First-principles data

## As5GaIn6Sb2 (#160)
PET-OMat-S (machine-learned potential) results
remark: without LO-TO splitting
highest optical phonon frequency at Γ: 208 cm⁻¹

## Mg5O7Zn2 (#139), at 2.5 GPa
DFT-PBEsol results
remark: without LO-TO splitting
highest optical phonon frequency at Γ: 662 cm⁻¹

## lanthanum orthoniobate (LaNbO4) (#88), [001] axis strained by +3%, remaining dimensions unchanged
DFT-PBEsol results
remark: without LO-TO splitting
highest optical phonon frequency at Γ: 789 cm⁻¹
experiment: unstrained LaNbO4 (monoclinic fergusonite, C2/c): highest zone-centre phonon 803.4 cm⁻¹ (powder, 300 K, Raman spectroscopy)

## K3RbCl4 (Cmmm)
r2SCAN+D4 results
remark: without LO-TO splitting
highest optical phonon frequency at Γ: 157 cm⁻¹

## Cu6InRh3Sn2 (#12), +3% shear, axes [010] and [100]
PET-OMat-S (machine-learned potential) results
remark: without LO-TO splitting
highest optical phonon frequency at Γ: 232 cm⁻¹

## IrPt3Rh4 (R-3m)
DFT-HSE06 results
remark: without LO-TO splitting
highest optical phonon frequency at Γ: 239 cm⁻¹

## strontium metasilicate (SrSiO3) (#19), keeping the BaSiO3 lattice
DFT-r2SCAN results
remark: without LO-TO splitting
highest optical phonon frequency at Γ: 1042 cm⁻¹

## Pt3Ru2 (#166), (0001)-plane biaxial strain: +0.8%
PET-OMat-S (machine-learned potential) results
remark: without LO-TO splitting
highest optical phonon frequency at Γ: 245 cm⁻¹

## 2H-chromium disulfide
HSE06+D3 results
remark: without LO-TO splitting
highest optical phonon frequency at Γ: 555 cm⁻¹

## K2SCl4 (I4/mmm)
PBE0 results
remark: without LO-TO splitting
highest optical phonon frequency at Γ: 271 cm⁻¹

## AsLaOZn (#166)
DFT-PBEsol results
remark: without LO-TO splitting
highest optical phonon frequency at Γ: 404 cm⁻¹

## IrRhS6Sr (#149)
HISS results
remark: doubtful: it relaxed to a cell whose proportions differ from the given one's by over 8%; without LO-TO splitting
highest optical phonon frequency at Γ: 362 cm⁻¹

## AsBa2Cl (#166), keeping the Ba2PCl lattice
DFT (LDA) results
remark: without LO-TO splitting
highest optical phonon frequency at Γ: 161 cm⁻¹

## BeCdHgTe3 (#44), keeping the BeHgZnTe3 lattice
DFT-PBEsol results
remark: without LO-TO splitting
highest optical phonon frequency at Γ: 451 cm⁻¹

## AsPTa (#129)
DFT-PBEsol results
remark: without LO-TO splitting
highest optical phonon frequency at Γ: 355 cm⁻¹

## BGaP2 (#156), uniaxially strained by -1% along [1-100]
DFT-PBEsol results
remark: without LO-TO splitting
highest optical phonon frequency at Γ: 707 cm⁻¹